Calculated properties

SbTiO3 (space group R3m, rhombohedral); AM05; density of states within about 0.2 eV of the Fermi level: 0.705 states/eV per atom; spin polarisation near the Fermi level: 95.30 %; largest spin moment on one atom: 0.835 μB
CuBiSeCl2 (space group Cmcm), +0.8% biaxial strain in the (001) plane; r2SCAN+D3(BJ); volume: 22.9 Å³ per atom
ScInN2 (space group Imma); DFT (PBE); energy of formation: -0.73 eV per atom
Li3TaTe4 (space group Pm-3m, cubic); LAK (remark: doubtful: it includes the strain energy of another functional's geometry); energy of formation: 0.48 eV per atom
K2PdC2 (space group P-3m1); DFT (PBEsol); theoretical band gap: 1.33 eV [experiment: optical gap = 2.55 eV (at the absorption edge's inflection point, at an unstated temperature, by diffuse reflectance, on a powder)]
Sr3Si2As4 (space group C2/c, monoclinic); SevenNet-l3i5 (machine-learned potential); energy of formation: -0.84 eV per atom
BaCaHf2O6 (space group P4/mmm, tetragonal), lattice parameters set to SrCaHf2O6 values; r2SCAN meta-GGA; theoretical band gap: 4.29 eV
Mg2Co2ZnO5 (space group P1, triclinic); r2SCAN meta-GGA; largest spin moment on one atom: 2.600 μB
AsSbSe2Te, atomically thin sheet; PBE+D3; ionization potential: 5.19 eV
Al3As2Sb (space group I-4m2, tetragonal); r2SCAN meta-GGA; elastic Debye temperature: 362.4 K
Fe4GeSi3 (space group R3), +1% biaxial strain in the (0001) plane; DFT (PBEsol) (remark: doubtful: the gap is so narrow that the bands may be crossed or inverted); theoretical band gap: 0.09 eV
24R-silicon carbide; DFT (PBE); theoretical band gap: 1.73 eV [experiment: band gap = 2.73 eV (24R, indirect, exciton energy gap, free-exciton binding energy not added, low temperature, optical absorption and luminescence)]
Tl3Br2I (space group P-6m2, hexagonal), ε = +1% along [0001], all other strain components zero; DFT (PBEsol); theoretical smallest direct gap: 1.660 eV
TiSe2O6 (space group P21/c, monoclinic), (001) plane strained biaxially by -0.8%; optB86b-vdW+U; theoretical band gap: 2.83 eV
Cu2SnMoSe6 (space group R3, rhombohedral); DFT (PBE); volume: 22.9 Å³ per atom
NbMoWTiO8 (space group Pm, monoclinic); AM05; energy of formation: -2.33 eV per atom
Ga2AlPAs2 (space group I-4m2), -1.2% biaxial strain in the (100) plane; DFT (PBEsol); lowest optical phonon at the zone centre (negative if imaginary): 77.27 cm⁻¹
ZnSiN2 (zinc silicon nitride) (space group P3m1, trigonal); B3LYP; theoretical band gap: 2.34 eV
GeBiSb3Te7 (space group P3m1), +0.75% biaxial strain in the (0001) plane; r2SCAN+rVV10; energy relative to the unstrained cell: 0.827 meV/atom; mean in-plane stress, positive in tension: 0.551 GPa
NiAl3 (nickel trialuminide) (space group R-3m, rhombohedral); MACE-MPA-0 (machine-learned potential); energy of formation: -0.22 eV per atom [experiment: NiAl3 (Pnma): formation enthalpy = -150.62 kJ/mol (298 K)]
NbMnPb2Si2 (space group C2/m); optB88-vdW; density of states within about 0.2 eV of the Fermi level: 0.632 states/eV per atom; spin polarisation near the Fermi level: -23.94 %; largest spin moment on one atom: 3.428 μB
BeHgZn2S4 (space group P3m1, trigonal); DFT (PBE); density: 4.813 g/cm³; mean distance to the nearest neighbour: 2.290 Å; lattice constant a: 3.819 Å; lattice constant c: 12.80 Å; mean distance from the Be site to its 4 nearest neighbours: 2.237 Å
low cristobalite (silica), P = 1.5 GPa; PET-OMat-S (machine-learned potential) (remark: without LO-TO splitting); top optical phonon: 1157 cm⁻¹ [experiment: SiO2 (P41212) at ambient pressure: highest zone-centre phonon = 1196 cm⁻¹ (powder, infrared spectroscopy)]
TiMoRh3Co3 (space group P4mm); PET-OMat-S (machine-learned potential); energy of formation: -0.30 eV per atom